Formula, Symmetry, System, Functional, Remark, Result, expt.
CrB₄, "Immm, No. 71", -, revTPSS, -, density of states within about 0.2 eV of the Fermi level 0.105 states/eV per atom, -
GaAl4N5, I4/m, -, r²SCAN+D4, -, volume 8 Å³/atom, -
ZrPt₂S₅Se, "Cm, No. 8", -, SCAN+rVV10, -, hole mass (harmonic mean over directions) 0.363 m_e, -
FeCoS2, P-4m2, -, r²SCAN+D3(BJ), -, volume 15 Å³/atom, -
RbNaCaH₄, "I4mm, No. 107", -, OFR2, -, energy of formation -0.3 eV/atom, -
ordered Cs₁.₅Na₁.₅P, "R3̄m, No. 166", -, DFT (r2SCAN), -, lowest optical phonon at the zone centre (negative if imaginary) 22.40 cm⁻¹, -
SrMgSe₄, "I222, No. 23", -, WC, -, calculated band gap 0.8 eV, -
NbAu₄, "I4/m, No. 87", -1.6% strain applied along the [001] axis, hybrid DFT (HSE06), -, calculated band gap 0.0 eV, -
RbKAu2SeS, Amm2, -, PBE0, -, volume 32 Å³/atom, -
AlPt, "Pm3̄m, No. 221", fixed ScPt cell, DFT-LDA, doubtful, mean Fermi velocity 8.919 10⁵ m/s, -
NiSi2, Fm-3m, -, vdW-DF-C09, -, lowest optical phonon at the zone centre (negative if imaginary) 305.7 cm⁻¹, -
Pb5S3Se2, R-3m, -, BEEF-vdW, -, energy of formation -0.6 eV/atom, -
hexagonal-diamond Ge, P63/mmc, +2% uniaxial strain along [1-100], rSCAN, -, calculated band gap 0.0 eV, -
rutile MgF₂, "P4₂/mnm, No. 136", -, DD-RSH-CAM, -, calculated band gap 14.3 eV, band gap = 12.4 eV (reflectance)
Sr₂Hg₄AlInSi₂, "C2, No. 5", -, DFT (PBEsol), -, density of states within about 0.2 eV of the Fermi level 0.255 states/eV per atom; shear modulus (Hill average) 24.63 GPa; Young's modulus (Hill average) 64.60 GPa; Poisson's ratio (Hill average) 0.311; longitudinal speed of sound in a polycrystal 3.276 km/s; transverse speed of sound in a polycrystal 1.714 km/s, -
Sr₅MgO₆, "C2/m, No. 12", +1% (100) biaxial strain, DFT (PBEsol), -, lowest optical phonon at the zone centre (negative if imaginary) -91.69 cm⁻¹; mean electronic relative permittivity 3.883; long-wavelength refractive index (mean over directions) 1.970, -